{"formula": "BaCu3V2O8(OH)2", "sg": "C2/m", "xc": "r²SCAN", "atomic volume [Å3/atom]": 11.6, "measured": "volume 11.64 Å³/atom (diffraction)"}
{"formula": "CrNi9Cu2", "sg": "P4/mmm, #123", "xc": "r²SCAN", "atomic volume [Å3/atom]": 10.8}
{"formula": "Ba2Pd6CuSi", "sg": "C2/m, #12", "xc": "r²SCAN", "atomic volume [Å3/atom]": 20.9}
{"formula": "Pb2ScUS6", "sg": "P21/c, #14", "xc": "r²SCAN", "shortest Sc–S bond length [Å]": 2.58, "shortest U–S bond length [Å]": 2.61, "shortest Pb–S bond length [Å]": 2.88}
{"formula": "CePd6Cd", "sg": "P4/mmm, #123", "xc": "r²SCAN", "mean atoms-in-molecules (AIM) charge on Ce [e]": 1.49, "mean atoms-in-molecules (AIM) charge on Pd [e]": -0.34, "mean atoms-in-molecules (AIM) charge on Cd [e]": 0.52}
{"formula": "YCu2Sn", "sg": "P63/mmc, #194", "xc": "r²SCAN", "bulk modulus [GPa]": 94}
{"formula": "YSe3O9", "sg": "Cc, #9", "xc": "r²SCAN", "electron mass 3° off the c-axis [mₑ]": 12, "electron effective mass along [010] [mₑ]": 48}
{"formula": "SrAg10In2", "sg": "Fmmm", "xc": "r²SCAN", "mean atoms-in-molecules (AIM) charge on Sr [e]": 1.43, "mean atoms-in-molecules (AIM) charge on Ag [e]": -0.18, "mean atoms-in-molecules (AIM) charge on In [e]": 0.19}
{"formula": "SrLa2O4", "sg": "Cmcm, #63", "xc": "r²SCAN", "bulk modulus [GPa]": 100}
{"formula": "Mg8NiIr2", "sg": "C2/m", "xc": "r²SCAN", "nickel 3d occupation number per atom": 9.2, "occupied Ni 3d band centre relative to E_F [eV]": -1.47, "iridium 5d occupation number per atom": 8.8, "occupied Ir 5d band centre relative to E_F [eV]": -2.24}
{"formula": "LaAu4Zn9", "sg": "I4/mcm", "xc": "r²SCAN", "Re ε_r at 633 nm wavelength": -12, "optical dielectric constant (imaginary part, 633 nm)": 24}
{"formula": "Rb2Mg(SeO3)2", "sg": "R-3m", "xc": "r²SCAN", "average Bader volume per Rb atom [Å³]": 23.3, "average Bader volume per Mg atom [Å³]": 4.9, "average Bader volume per Se atom [Å³]": 13.8, "average Bader volume per O atom [Å³]": 15.9}
{"formula": "ThCr2Si2-type LaCo2P2", "sg": "I4/mmm", "xc": "r²SCAN", "La 5d projected DOS at the Fermi level (states/eV per La atom)": 0.48, "La 4f projected DOS at the Fermi level (states/eV per La atom)": 0.11, "Co 3d projected DOS at the Fermi level (states/eV per Co atom)": 0.56, "P 3p projected DOS at the Fermi level (states/eV per P atom)": 0.26}
{"formula": "RhPtIn2", "sg": "P4/mmm, #123", "xc": "r²SCAN", "intraband plasma frequency [eV]": 5.99, "v_F,rms [×10⁵ m/s]": 8.06, "ρ_0 × λ [×10⁻¹⁶ Ω m²]": 11.7, "ω_p,min [eV]": 3.86, "ω_p,max [eV]": 6.82, "figure of merit ρλ along the optimal transport axis [×10⁻¹⁶ Ω m²]": 9.01}
{"formula": "beta-Mo2N", "xc": "r²SCAN", "Re ε_r at 633 nm wavelength": 9.5, "optical dielectric constant (imaginary part, 633 nm)": 25}
{"formula": "CuAuSe2S2", "sg": "P21/m, #11", "xc": "r²SCAN", "effective mass of electrons along the crystallographic c axis [mₑ]": 0.35, "electron effective mass perpendicular to the bc plane [mₑ]": 0.87, "electron effective mass along [010] [mₑ]": 2.4}